Simulation summary

PET-OMAD-S+D3(BJ) (machine-learned potential) predicts that HfSnS$_2$Se$_2$ (Pm, no. 6) has a bulk elastic modulus of 43 GPa.

PET-OMat-S (machine-learned potential) predicts that PtNi$_2$IrGe$_2$Si$_2$ (Pm, no. 6) has a bulk elastic modulus of 160 GPa.

DFT (PBEsol) gives GeSi5 (P3m1) a bulk elastic modulus of 90 GPa.

DFT (PBEsol) predicts that CdZn$_3$S$_4$ (P3m1, no. 156) has a bulk elastic modulus of 73 GPa.

SevenNet-0+D3(BJ) (machine-learned potential) predicts that PbAl$_2$ZrO$_6$ (P4/mmm, no. 123) has a bulk elastic modulus of 210 GPa.

Measurements on Hf (P63/mmc) find a bulk modulus of 108 GPa (298 K). PET-OMat-S (machine-learned potential) gives Hf (Fm-3m, no. 225) a bulk elastic modulus of 89 GPa.

MACE-MPA-0+D3(BJ) (machine-learned potential) predicts that InGa3Se2S2 (P3m1) has a bulk elastic modulus of 36 GPa.

Experimentally, Bi (R-3m) has a bulk modulus of 34.2 GPa (at 4.2 K, from ultrasonic wave velocities, on a single crystal). PET-OMat-S (machine-learned potential) predicts that Bi (Fm-3m, no. 225) has a bulk elastic modulus of 48 GPa.

SevenNet-0 (machine-learned potential) predicts that CuAlOSe (R3m) (remark: doubtful: it relaxed to a cell whose proportions differ from the given one's by over 8%) has a bulk elastic modulus of 92 GPa.

SevenNet-0 (machine-learned potential) gives L12 Ni$_3$Mn a bulk elastic modulus of 181 GPa.

Measurements on As (R-3m) at ambient pressure find a bulk modulus of 41.2 GPa (single crystal, single-crystal X-ray diffraction in helium at room temperature). MACE-MPA-0 (machine-learned potential) gives As (Im-3m) (at 0.5 GPa) a bulk elastic modulus of 68 GPa.

SevenNet-l3i5 (machine-learned potential) gives MnCoB$_2$ (P2$_1$/m, no. 11) a bulk elastic modulus of 265 GPa.

DFT (PBEsol) predicts that ScZn$_3$B (Pm-3m, no. 221) has a bulk elastic modulus of 104 GPa.

SevenNet-l3i5 (machine-learned potential) predicts that YInTeSe (R3m, no. 160) has a bulk elastic modulus of 25 GPa.

PET-MAD-S 1.6 (machine-learned potential) gives InGaAlAs3 (P3m1) (on the lattice of InGaAlSb3) a bulk elastic modulus of 20 GPa.

MACE-MPA-0 (machine-learned potential) gives NiAg (R-3m, no. 166) a bulk elastic modulus of 123 GPa.

PET-OMat-S (machine-learned potential) gives CdHg$_2$Zn$_5$Te$_8$ (Pm, no. 6) a bulk elastic modulus of 38 GPa.

MACE-MPA-0 (machine-learned potential) gives MnVS$_4$ (Cmmm, no. 65) a bulk elastic modulus of 76 GPa.

DFT (PBE) gives MnFe$_6$Co (P4/mmm, no. 123) a bulk elastic modulus of 194 GPa.

Experiment gives CuGaO2 (R-3m) a bulk modulus of 202 GPa (delafossite, powder). DFT (r2SCAN) gives delafossite CuGaO$_2$ a bulk elastic modulus of 175 GPa.

In the lab, TiO2 (tetragonal) shows a bulk modulus of 210.6 GPa (single crystal, 293 K, Reuss value from single-crystal elastic constants). GFN1-xTB (tight binding) predicts that TiO$_2$ (P3$_2$21, no. 154) has a bulk elastic modulus of 59 GPa.

SevenNet-l3i5 (machine-learned potential) gives SiGe (P6$_3$/mmc, no. 194) (on the lattice of SiSn) a bulk elastic modulus of 15 GPa.

PET-OMat-S (machine-learned potential) gives Ge$_5$SnN$_8$ (I-4, no. 82) a bulk elastic modulus of 164 GPa.

DFT (PBEsol) predicts that InGaAlSb3 (Cm) has a bulk elastic modulus of 49 GPa.